| Crystal | Symmetry | Case | Method | Remark | Result | experiment |
|---|---|---|---|---|---|---|
| MgFeCu2 | P4/nmm | - | r2SCAN | - | density 6.44 g/cm³; energy above competing phases 109 meV/atom; cohesive energy 3.53 eV/atom; states at Fermi level 0.42 per eV per atom | - |
| calcium gallium aluminum selenide (CaGaAlSe4) | P4/nbm, No. 125 | - | the RPA on the volume (on r2SCAN's orbitals) | - | volume by the RPA 24.88 Å³ per atom | - |
| ScPd4Ga3 | R3 | (0001) surface | r2SCAN | - | surface energy 1.48 J/m² | - |
| molybdenum technetium boride (Mo2TcB2) | Cmmm, No. 65 | - | r2SCAN | - | bulk modulus 321 GPa | - |
| NiAs-type RhBi | P63/mmc | - | r2SCAN+rVV10 | - | volume 20.7 Å³ per atom | volume = 20.55 Å³/atom (diffraction) |
| Al2GeS | I-42d, No. 122 | - | HSE06 | - | calculated band gap 1.77 eV | - |
| Ta-Os-Au compound Ta24Os5Au3 | Im-3, No. 204 | - | r2SCAN | - | surface energy of the lowest termination of the easiest face 2.38 J/m²; work function of the lowest termination of the easiest face 4.49 eV | - |
| tungsten oxide (WO2) | Pnma, No. 62 | - | r2SCAN+U | - | formation energy -1.86 eV per atom | WO2 (P21/c): formation enthalpy = -562.8 kJ/mol, or -1.944 eV/atom |
| ScSn2SbS6 | Pmn21, No. 31 | - | HSE06+D3 | - | calculated least direct gap 1.90 eV; density 4.49 g/cm³ | - |
| Fe-Cu-Al compound Fe11CuAl22 | P4/mmm, No. 123 | - | r2SCAN | - | bulk modulus 127 GPa | - |
| lithium barium boride (Li5Ba4B30) | P4/m, No. 83 | - | PBEsol | - | bulk modulus 148 GPa | - |
| magnesium niobium ruthenium selenide (MgNb2RuSe6) | P2/m, No. 10 | - | r2SCAN+rVV10 | the magnetic order is undecided | largest atomic moment 0.11 μB; lead of parallel spins over the best other order 1 meV per magnetic atom | - |
| Sb2B3N3Te3 | P321 | - | r2SCAN+rVV10 | - | bulk modulus 56 GPa | - |
| LiCuMnSe2 | P3m1 | - | r2SCAN | - | shear modulus 15 GPa; Young's modulus 40 GPa | - |
| In2SbTe5 | P-3m1, No. 164 | - | r2SCAN+rVV10 | - | magnetic moment 0.00 μB per atom | - |
| LaCoInO5 | Pnma | - | r2SCAN+U | - | volume 13.5 Å³ per atom | - |